When rhombohedral PdCo3Sb8 (R-3, no. 148) is calculated with DFT-PBE, the largest local spin magnetic moment μ_spin is 0.000 Bohr magnetons.
When tetragonal ordered Mg0.75Zn0.25O (P4/mmm, no. 123) is calculated with DFT (LDA), the unit cell dimension a is 2.957 Å, the lattice parameter c is 8.350 Å, the D_calc is 4.601 g/cm3, the avg. NN distance rNN is 2.079 Å, the min. Mg–1NN distance is 2.067 Å and the first-shell Mg bond distance (max.) is 2.093 Å.
When orthorhombic anhydrous cadmium sulfate (Cmcm, no. 63) is calculated with DFT-HSE06, the calculated minimum vertical band gap is 5.426 eV.
Experimentally, NiO (R-3m) has a = 4.18 Å (NaCl type, rhombohedrally distorted) and a density of 6.79 g/cm³ (trigonal, 296 K, X-ray density). We ran DFT-PBEsol on NiO (R-3m) and found that its unit cell dimension a is 2.926 Å, its lattice parameter c is 7.091 Å, its D_calc is 7.079 g/cm3, its avg. NN distance rNN is 2.062 Å, its min. Ni–1NN distance is 2.062 Å and its first-shell Ni bond distance (max.) is 2.062 Å.
We ran DFT-PBE on tetragonal Al2Co (I4/mmm, no. 139) and found that its bulk modulus B is 142 GPa.
Experiment gives GaInO3 (P63/mmc) a volume of 11.42 Å³/atom (diffraction). When rhombohedral GaInO3 (R-3, no. 148) is calculated with MACE-MPA-0 (machine-learned potential), the cell volume per atom is 12 Å³/atom.
We ran PBE+D3(BJ) on trigonal ordered In0.25Ga0.75Te0.5Se0.5 (P3m1, no. 156) (+1% biaxial strain parallel to (0001)) and found that its cell volume per atom is 29 Å³/atom.
When Nb3Ta3Al2 (R32) (on the lattice of Nb3Mo3Al2) is calculated with DFT (LDA), the electronic DOS in a window of about ±0.2 eV centered on the Fermi energy is 1.285 states/eV per atom.
When monoclinic ordered Ge0.25Si0.75 (Cm, no. 8) (-2% biaxial strain parallel to (001)) is calculated with Tersoff (force field), the E_strain is 11.03 meV atom⁻¹ and the avg. in-plane stress (+ = tension) is -4.377 GPa.
When hexagonal TlGe3VO9 (P-6c2, no. 188) is calculated with PBE+U, the largest local spin magnetic moment μ_spin is 0.000 Bohr magnetons.
We ran DFT-r2SCAN on rhombohedral ordered ScIn0.5Ga0.5O3 (R3, no. 146) (+1.5% strain applied along the [1-100] axis) and found that its average Poisson strain is -0.508 %.
When orthorhombic BiGaNi2 (Pmc2_1, no. 26) (-2.4% strain applied along the [001] axis) is calculated with DFT-PBEsol, the calculated band gap Eg is 0.0 eV.